LiO8 (C2/m), -1% biaxial strain in the (001) plane | rev-vdW-DF2 | DOS within ~0.2 eV of EF 0.333 states/eV per atom | E_strain 0.619 meV atom⁻¹ | direction-averaged in-plane stress σip (positive for tension) -1.004 GPa
LaYH6O6 (P-6, hexagonal) | PET-OMat-S (machine-learned potential) | volume per atom 9.6 A^3/atom
Cu2InAlSe4 (I-4, tetragonal), -1.5% [100] uniaxial strain | DFT-PBEsol (remark: doubtful: the gap is so narrow that the bands may be inverted) | electron band mass 0.04 m0
CoAuCu (P3m1, trigonal), external pressure of 7.5 GPa | DFT-PBE | volume per atom 13.4 A^3/atom
HfZrTaN3 (P3m1, trigonal) | SevenNet-l3i5 (machine-learned potential) | elastic stiffness constant C44 119.6 GPa | Poisson's ratio (Voigt–Reuss–Hill average) 0.347 | longitudinal sound velocity vl (polycrystalline) 5.744 km/s | polycrystalline transverse sound velocity 2.779 km/s | Debye temperature ΘD from the average sound velocity 411.4 K
TiBiFe2O6 (R3, rhombohedral) | CHGNet 0.3.0 (machine-learned potential) (remark: without LO-TO splitting) | ω_max(Γ) 587 cm^-1
Ag3AuCu2Sn2 (Pm, monoclinic) | PBE+D3 (remark: doubtful: it includes the strain energy of another functional's geometry) | ΔEf -0.05 eV per atom
BiSbSe3 (Cc, monoclinic) | revPBE | direction-averaged hole mass mh (harmonic mean) 0.691 m0
ordered Mo0.5W0.5O2 (P-6m2, hexagonal) | rev-vdW-DF2 | volume per atom 11.5 A^3/atom
Mn2Ag3Ni3 (P-4m2) | DFT-PBE | magnetic moment per atom 1.17 μ_B/atom
Sr3CaSe4 (Cmmm) | PW91 (remark: doubtful) | electron band mass 0.37 m0
EuGe2-type calcium disilicide (P-3m1, trigonal), -2.25% biaxial (11-20) strain at constant perpendicular cell length | DFT (LDA) | lowest Γ-point phonon frequency excluding acoustic modes (imaginary reported as negative) 204.7 cm^-1
ordered AlAs0.5Sb0.5 (P3m1, trigonal), ε = +2% along [1-100], all other strain components zero | PET-OMAD-S+D3(BJ) (machine-learned potential) | E_strain 3.231 meV atom⁻¹ | uniaxial stress σ (positive in tension) 2.019 GPa
CoAg2Cu (Pmm2) | WC | magnetic moment per atom 0.40 μ_B/atom
delafossite copper indium oxide, (0001) in-plane biaxial strain of -2% | DFT-PBE | E_strain 7.689 meV atom⁻¹
Al2S3 (Cc), on the lattice of Ga2S3 | DFT-PBEsol | calculated minimum direct band gap 2.803 eV [experiment: unstrained Al2S3 (P61): band gap 4.1 eV]
Cs4TiSnCl12 (P4/mmm, tetragonal) | PET-MAD-S 1.6 (machine-learned potential) | lowest Γ-point phonon frequency excluding acoustic modes (imaginary reported as negative) 40.85 cm^-1
TaNbRu2 (P4/mmm), +1.5% biaxial strain in the (001) plane | DFT-PBEsol | DOS within ~0.2 eV of EF 0.921 states/eV per atom | direction-averaged in-plane stress σip (positive for tension) 4.885 GPa
bcc nickel, external pressure of 4.5 GPa | WC | calculated band gap 0.00 eV [experiment: Ni (Fm-3m) at ambient pressure: band gap 0 eV (a metal, no gap)]
Mg6ZnS7 (R-3m) | SevenNet-0 (machine-learned potential) | lowest Γ-point phonon frequency excluding acoustic modes (imaginary reported as negative) 48.22 cm^-1
tin(II) oxide (SnO) (Pmn2_1, orthorhombic), +1.8% shear deformation between [001] and [100] | PBE+D3(BJ) | average nearest-neighbour interatomic distance 2.154 Å | shortest Sn–X distance (X in the first shell) 2.154 Å | maximum first-shell Sn–neighbour separation r_max 2.171 Å
metallic silver (Ag) (Fm-3m, cubic) | RPBE | DOS within ~0.2 eV of EF 0.285 states/eV per atom | average Fermi velocity 13.71 10⁵ m/s
Li2SiWO6 (P4/m, tetragonal) | DFT-PBEsol (remark: doubtful) | electron band mass 0.82 m0
Ba2BiNbO6 (Amm2, orthorhombic) | SevenNet-0+D3(BJ) (machine-learned potential) | ΔEf -2.46 eV per atom
Ga5AlP4As2 (Cm, monoclinic), (100) in-plane biaxial strain of -4.5% | GW (G₀W₀@PBE) | calculated minimum direct band gap 2.035 eV
PdNiGeSi (Pm) | DFT-PBEsol | ΔEf -0.46 eV per atom
yttrium orthotantalate (YTaO4) (Pmn2_1, orthorhombic) | DFT-PBE | calculated minimum direct band gap 4.589 eV [experiment: YTaO4 (C2/c): band gap 5.0 eV (transmittance)]
MgLi2P (Pnma, orthorhombic) | DFT-r2SCAN | volume per atom 16.8 A^3/atom
Zr3GeO8 (Cmmm, orthorhombic), at the lattice parameters of Sn3GeO8 | HSE06@PBE | calculated band gap 4.21 eV
cadmium metagermanate (CdGeO3) (R-3c, rhombohedral), (0001) in-plane biaxial strain of +2% | WC | electron band mass 0.16 m0
alpha-trilithium nitride, +2% biaxial (0001) strain at constant perpendicular cell length | DFT-PBEsol | lowest Γ-point phonon frequency excluding acoustic modes (imaginary reported as negative) -38.11 cm^-1
KLaAl2As2 (Pm, monoclinic) | PET-OMAD-S (machine-learned potential) | GH 13.13 GPa | Hill-averaged Young's modulus 33.40 GPa | Poisson's ratio (Voigt–Reuss–Hill average) 0.271 | longitudinal sound velocity vl (polycrystalline) 3.474 km/s | polycrystalline transverse sound velocity 1.946 km/s | Debye temperature ΘD from the average sound velocity 206.5 K